Calculated properties

Task: estimate the DFT (PBEsol) result for Ba2ZrTiO6 (P4/mmm, No. 123) (under uniaxial strain of +2% in the [001] direction, other dimensions fixed) (remark: doubtful).
Answer: harmonic average of the effective mass of holes over crystal directions 1.271 m0

Q: What does GFN1-xTB (tight binding) give for AlGaP2 (P-4m2) (-3% biaxial strain in the (001) plane, other dimensions held)?
A: The energy relative to the unstrained structure is 19.91 meV atom⁻¹ and the mean biaxial stress (tension positive) is -5.278 GPa.

Q: What does DFT (PBEsol) give for Sc2InN3 (P-3m1, No. 164)?
A: The atomic volume is 12 Å³ per atom.

Task: estimate the SevenNet-l3i5 (machine-learned potential) result for Ga2AlAs3 (Imm2) (+2% biaxial strain in the (001) plane, other dimensions held).
Answer: energy relative to the unstrained structure 7.874 meV atom⁻¹ and mean biaxial stress (tension positive) 2.555 GPa

Q: What does HSE06 hybrid DFT give for Sc4C3 (R-3m, No. 166) (remark: doubtful: the step to a band edge, which was taken from another method's bands, may not hold here)?
A: The calculated energy gap is 0.9 eV.

Q: What does DFT (PBEsol) give for CdCo2SnO6 (R3, No. 146)?
A: The crystal density is 7.065 g/cm^3, the average nearest-neighbor distance is 1.940 Å, the a is 5.100 Å, the length of lattice vector c is 13.93 Å and the average distance from the Co site to its 6 nearest neighbors is 1.914 Å.

Q: What does MACE-MPA-0 (machine-learned potential) give for rhombohedral BiFeO3 (R3c, No. 161) (under uniaxial strain of +3% in the [0001] direction, other dimensions fixed) (remark: not the ground state)?
A: The energy relative to the unstrained structure is 4.850 meV atom⁻¹ and the uniaxial stress (tension positive) is 3.914 GPa.

Task: estimate the MS2 result for In2GaAlSb4 (P3m1, No. 156) (remark: doubtful: it includes the strain energy of another functional's geometry).
Answer: ΔEf -0.1 eV atom⁻¹

Task: estimate the MACE-MPA-0 (machine-learned potential) result for Mn2SSe (R-3m, No. 166) ((11-20) biaxial strain, ε = +2.4%) (remark: not the ground state).
Answer: energy relative to the unstrained structure 6.688 meV atom⁻¹ and mean biaxial stress (tension positive) 2.349 GPa

Q: What does RPBE give for Sr2TiPbO6 (P4/mmm, No. 123)?
A: The atomic volume is 14 Å³ per atom.

Q: What does DFT (PBEsol) give for LaRu3Si2 (P6/mmm, No. 191) ((0001) biaxial strain, ε = +4.5%)?
A: The atomic volume is 16 Å³ per atom.
Experimentally, unstrained LaRu3Si2 (P63/m) has a volume of 16.55 Å³/atom (diffraction).

Q: What does SevenNet-l3i5 (machine-learned potential) give for WMoN2 (P-3m1) (remark: without LO-TO splitting)?
A: The top zone-centre optical mode is 442 cm⁻¹.

Task: estimate the DFT-LDA result for Zn2PCl (P-6m2, No. 187) (remark: without LO-TO splitting).
Answer: top zone-centre optical mode 267 cm⁻¹

Task: estimate the MACE-MPA-0 (machine-learned potential) result for Nb2TiVO8 (Cm, No. 8) (uniaxially strained by +0.75% along [010]).
Answer: atomic volume 13 Å³ per atom

Task: estimate the r2SCAN meta-GGA result for MgZnO2 (R-3m, No. 166) (remark: doubtful: it includes the strain energy of another functional's geometry).
Answer: energy relative to the Pmn21 phase -25.16 meV atom⁻¹

Task: estimate the DFT (PBE) result for ferroelectric orthorhombic HfO2 (uniaxially strained by +2% along [100]).
Answer: harmonic average of the effective mass of holes over crystal directions 2.071 m0, energy relative to the unstrained structure 3.565 meV atom⁻¹ and uniaxial stress (tension positive) 5.088 GPa

Q: What does r2SCAN meta-GGA give for Si2CGe (Cm, No. 8) (uniaxially strained by +2% along [100])?
A: The electronic density of states near the Fermi level (within about 0.4 eV) is 0.177 states/eV per atom, the energy relative to the unstrained structure is 3.579 meV atom⁻¹ and the uniaxial stress (tension positive) is 3.976 GPa.

Task: estimate the DFT (PBE) result for MnCdTe2 (P-3m1, No. 164).
Answer: atomic volume 27 Å³ per atom

Q: What does AM05 give for BaAl2SnO6 (P4/mmm, No. 123) (under 1.5 GPa)?
A: The atomic volume is 11 Å³ per atom.

Task: estimate the r2SCAN meta-GGA result for HfZr5N6 (C2/m, No. 12).
Answer: electronic density of states near the Fermi level (within about 0.4 eV) 0.295 states/eV per atom

Q: What does WC give for YScN2 (P4/mmm) (remark: doubtful)?
A: The elastic stiffness c44 is 140.2 GPa, the ν_VRH is 0.196, the polycrystalline P-wave velocity is 8.389 km s⁻¹, the transverse sound velocity vt of the polycrystalline aggregate is 5.161 km s⁻¹ and the Debye temperature from elastic constants is 722.6 K.

Task: estimate the GW (G0W0 from PBE) result for GaSBr (Pmmn, No. 59) (uniaxially strained by -2.4% along [010]).
Answer: calculated Eg (direct) 2.305 eV

Q: What does DFT-LDA give for HfZrTi2O8 (Cmm2, No. 35)?
A: The harmonic average of the effective mass of holes over crystal directions is 2.538 m0.

Task: estimate the r2SCAN meta-GGA result for C14 ZrMn2 (P63/mmc, No. 194) (remark: doubtful: it includes the strain energy of another functional's geometry).
Answer: ΔEf 0.1 eV atom⁻¹
Measurements on it find a formation enthalpy of -66.6 kJ/mol (high-temperature drop calorimetry).

Q: What does mBJ give for AlNO4 (I-4)?
A: The calculated energy gap is 8.5 eV.

Task: estimate the DFT (PBEsol) result for TaNbP2 (Pmm2, No. 25).
Answer: a 3.316 Å, lattice constant b 3.316 Å, length of lattice vector c 11.29 Å, crystal density 8.982 g/cm^3, average nearest-neighbor distance 2.515 Å and shortest P–X distance (X in the first shell) 2.513 Å

Task: estimate the WC result for Pb5S3Se2 (R-3m).
Answer: atomic volume 27 Å³ per atom

Task: estimate the DFT (PBEsol) result for KBeSb (P63mc, No. 186).
Answer: ΔEf -0.1 eV atom⁻¹

Q: What does DFT (PBE) give for chalcopyrite ZnSnAs2 (I-42d) (at 1.5 GPa) (remark: without LO-TO splitting)?
A: The top zone-centre optical mode is 235 cm⁻¹.

Q: What does DFT (PBE) give for Zn3Pt3Si2 (Pmmm, No. 47)?
A: The calculated energy gap is 0.0 eV.

Q: What does PBE0@PBE give for an ultrathin sheet of MoSSe (remark: doubtful)?
A: The E_vac − E_CBM is 2.9 eV.

Task: estimate the HSE06 hybrid DFT result for TiGeSi2O8 (P3m1).
Answer: calculated energy gap 6.2 eV